Calculated properties

A15 Nb3Al [Pm-3n], -3% biaxial strain in the (001) plane / CHGNet 0.3.0 (machine-learned potential) / E_strain: 30.97 meV atom⁻¹ / mean in-plane stress σ_∥ (positive = tensile): -9.371 GPa
Pt3TeSe5 [P3m1], +2.4% biaxial strain in the (0001) plane / r2SCAN+D3(BJ) (remark: doubtful) / DOS within ~0.2 eV of E_F: 0.324 states/eV per atom
LiNbF6 [R-3] / PBE0@PBE / calculated smallest valence-to-conduction band gap at the same k-point: 8.876 eV
MgCdSSe [P3m1, #156], +2.4% (10-10) biaxial strain / DFT (PBE) / E_strain: 6.484 meV atom⁻¹ / mean in-plane stress σ_∥ (positive = tensile): 1.725 GPa
Li8HfO6 [R-3, #148] / PET-OMat-S (machine-learned potential) / atomic volume: 9.0 Å3/atom
KLiNb2O6 [R3, #146] / DFT (PBE) / atomic volume: 15.6 Å3/atom
TlTe [I4/mcm], +1% biaxial strain in the (100) plane / DFT (PBE) / mean in-plane stress σ_∥ (positive = tensile): 0.445 GPa
Ge2Sb2Te5 [Cm, #8] / rVV10 (remark: doubtful: it includes the strain energy of another functional's geometry) / ΔH_f: -0.05 eV atom⁻¹ [experiment: Ge2Sb2Te5 (layered tetradymite-like, P-3m1): formation enthalpy = -96.16 kJ/mol (298 K, silver-saturated, extrapolated from 455-505 K, EMF of galvanic cells)]
MgZnO2 [P4/mmm, #123] / TPSS / hole effective mass m_h* harmonically averaged over directions: 0.750 m0
HfGeO4 [Cmmm, #65], -1.5% (001) biaxial strain / DFT-LDA / calculated E_g: 1.69 eV
Sr2ZrTiO6 [Amm2, #38] / rigid-ion Morse (force field) (remark: doubtful) / Voigt–Reuss–Hill shear modulus: 101.5 GPa / isotropic Young's modulus in the Voigt–Reuss–Hill (VRH) scheme: 255.1 GPa / second-order elastic constant C11: 337.3 GPa / second-order elastic constant C12: 87.86 GPa / second-order elastic constant C13: 96.48 GPa / second-order elastic constant C33: 335.9 GPa
NaLi2FeO3 [P4_2/mnm, #136] / PBE+U / atomic volume: 11.7 Å3/atom
ScPb2SbO6 [P4/mmm, #123], -3% uniaxial deformation along [110], cell otherwise fixed / optB88-vdW / hole effective mass m_h* harmonically averaged over directions: 0.520 m0
Hf2ZrGeO8 [Pmm2, #25] / DFT (PBE) / calculated E_g: 0.95 eV
CdI2-type FeCl2 / DFT (r2SCAN) / DOS within ~0.2 eV of E_F: 0.666 states/eV per atom / mean Fermi speed: 1.728 10⁵ m/s / degree of spin polarisation around E_F: -100 % / largest single-site spin moment (m_max): 3.599 μB [experiment: FeCl2 (hexagonal, R-3m): ordered moment = 4.4 μB (for Fe, neutron diffraction)]
MgZnSi2N4 [Pc, #7], at 20 GPa / r2SCAN+rVV10 / hole effective mass m_h* harmonically averaged over directions: 1.087 m0
CuInSe2 [P-4m2, #115], +2% (001) biaxial strain / DFT (r2SCAN) / E_strain: 3.597 meV atom⁻¹ / mean in-plane stress σ_∥ (positive = tensile): 1.229 GPa
RhCu [Pm-3m, #221] / PET-OMat-S (machine-learned potential) / Voigt–Reuss–Hill shear modulus: 35.86 GPa / isotropic Young's modulus in the Voigt–Reuss–Hill (VRH) scheme: 100.6 GPa / energy relative to the Pmma phase: 41.42 meV atom⁻¹ / Poisson's ratio ν_H in the Hill approximation: 0.403
TaAs [I4_1md, #109] / DFT-LDA / density: 12.63 g cm⁻³ / average nearest-neighbour interatomic distance: 2.584 angstrom / lattice constant a: 3.415 angstrom / lattice constant c: 11.54 angstrom / average distance from the Ta site to its 6 nearest neighbors: 2.590 angstrom [experiment: a = 3.435, c = 11.641 Å (body-centered tetragonal)]
Ta4Nb3C7 [R-3m, #166], -3% (0001) biaxial strain / DFT (PBEsol) / lattice strain perpendicular to the (0001) planes: 2.322 %
TiSiO4 [F-43m, #216] / DFT (r2SCAN) (remark: doubtful) / hole effective mass m_h* harmonically averaged over directions: 1.650 m0
MoGeSi [Pnma, #62], +2.4% (001) biaxial strain / AM05 / calculated E_g: 0.00 eV
SnSi3O8 [P3], -1.5% biaxial strain in the (0001) plane / rigid-ion Morse (force field) / E_strain: 3.618 meV atom⁻¹ / mean in-plane stress σ_∥ (positive = tensile): -2.106 GPa
InTe [Fm-3m, #225], at 2 GPa / DFT (PBE) / atomic volume: 29.7 Å3/atom [experiment: InTe (Fm-3m) at ambient pressure: volume = 29.22 Å³/atom (diffraction)]